Simulation summary

DFT-HSE06 run on SrZn2Sb2 (space group P-3m1) finished: calculated least direct gap = 0.38 eV [expt.: band gap 0.27 eV (polycrystal, thermal gap from the Seebeck maximum)]
r²SCAN, of the electrons alone, at long wavelengths run on defect chalcopyrite HgGa2S4 (space group #82) finished: refractive index = 2.464, birefringence = 0.064 [expt.: refractive index 2.61 (at 632.8 nm, in the basal plane, 298 K), size of the birefringence 0.06 (defect chalcopyrite, approximate)]